First-principles data

SiP (R-3c)
functional: r2SCAN+rVV10
volume: 21.4 Å³ per atom
lab value: SiP (Cmc21): volume = 20.64 Å³/atom (293 K, diffraction)

TlInGaI3 (P21/m)
functional: DD-r2SCANH with spin-orbit coupling
theoretical band gap: 2.18 eV